{"compound": "HfTaVC2", "space_group": "R3m", "method": "PBEsol", "volume [Å³/atom]": 12}
{"compound": "In₃PAsSb", "space_group": "P3m1", "method": "PET-OMat-S (machine-learned potential)", "volume [Å³/atom]": 31}
{"compound": "CrVO₄", "space_group": "Cmmm", "method": "RPBE", "volume [Å³/atom]": 10, "experimental value": "CrVO4 (Cmcm): volume = 11.38 Å³/atom (diffraction)"}
{"compound": "Th2BiN2", "space_group": "I4/mmm", "system": "at 2 GPa", "method": "optB86b-vdW", "volume [Å³/atom]": 22, "experimental value": "Th2BiN2 (I4/mmm) at ambient pressure: volume = 22.62 Å³/atom (diffraction)"}
{"compound": "NaBiS₂", "space_group": "Cmmm", "method": "PET-OMAD-S (machine-learned potential)", "volume [Å³/atom]": 23}
{"compound": "CsCl-type AuZn", "method": "r2SCAN", "volume [Å³/atom]": 16, "experimental value": "volume = 15.58 Å³/atom (diffraction)"}
{"compound": "Pb2Au", "space_group": "I4/mcm", "method": "LDA", "volume [Å³/atom]": 25, "experimental value": "volume = 25.13 Å³/atom (diffraction)"}
{"compound": "CuAlSiSe₄", "space_group": "I-4", "system": "-3% biaxial strain parallel to (001)", "method": "PET-OMat-S (machine-learned potential)", "volume [Å³/atom]": 22}
{"compound": "TiCoGa₅", "space_group": "P4/mmm", "method": "LDA", "volume [Å³/atom]": 14}
{"compound": "ordered Mg₀.₅Zn₀.₅O", "space_group": "P3m1", "system": "+0.5% biaxial strain parallel to (0001)", "method": "PBE", "volume [Å³/atom]": 12}
{"compound": "LaCu₂", "space_group": "P6/mmm", "method": "PBEsol", "volume [Å³/atom]": 20, "experimental value": "volume = 20.81 Å³/atom (diffraction)"}
{"compound": "V₂GeO", "space_group": "Cmmm", "method": "PBEsol", "volume [Å³/atom]": 12}
{"compound": "Co₂NiCu", "space_group": "P-6m2", "method": "PBE", "volume [Å³/atom]": 11}
{"compound": "ordered W₀.₇₅Mo₀.₂₅O₃", "space_group": "Pmm2", "system": "uniaxially strained by +1.5% along [010]", "method": "SevenNet-0 (machine-learned potential)", "volume [Å³/atom]": 15}
{"compound": "In", "space_group": "Im-3m", "method": "PET-OMAD-S (machine-learned potential)", "volume [Å³/atom]": 26, "experimental value": "In (I4/mmm): volume = 26.02 Å³/atom (diffraction)"}
{"compound": "fluorite-type PtGa2", "space_group": "Fm-3m", "method": "PBEsol", "volume [Å³/atom]": 17, "experimental value": "volume = 17.21 Å³/atom (diffraction)"}
{"compound": "CaAl2ZrO6", "space_group": "R32", "method": "SCAN", "volume [Å³/atom]": 10}
{"compound": "ScAlTe₂H₂", "space_group": "Pmm2", "method": "PET-OMat-S (machine-learned potential)", "remark": "doubtful: it relaxed to a cell whose proportions differ from the given one's by over 8%", "volume [Å³/atom]": 18}
{"compound": "GaN", "method": "PET-OMat-S (machine-learned potential)", "volume [Å³/atom]": 12, "experimental value": "volume = 11.52 Å³/atom (diffraction)"}
{"compound": "Ag3Mn2FeO6", "space_group": "P-3m1", "method": "PBE+U", "volume [Å³/atom]": 13}
{"compound": "AuAg₂In", "space_group": "Fm-3m", "method": "WC", "volume [Å³/atom]": 18}
{"compound": "Mg₂Cd₂Se₃Te", "space_group": "Cm", "method": "PET-OMat-S (machine-learned potential)", "volume [Å³/atom]": 30}
{"compound": "ordered W₀.₂₅Mo₀.₇₅", "space_group": "P2/m", "system": "uniaxially strained by +4.5% along [100]", "method": "PBEsol", "volume [Å³/atom]": 16}
{"compound": "SnZn₄SeTe₄", "space_group": "R3m", "method": "LDA", "volume [Å³/atom]": 25}